* alpha-boron: DFT-PBEsol (remark: without LO-TO splitting) ω_max(Γ) 1180 1/cm
* SrBi2O6 (P-31m): SG4 volume per atom 16.1 Å³/atom [measured: volume = 15.77 Å³/atom (diffraction)]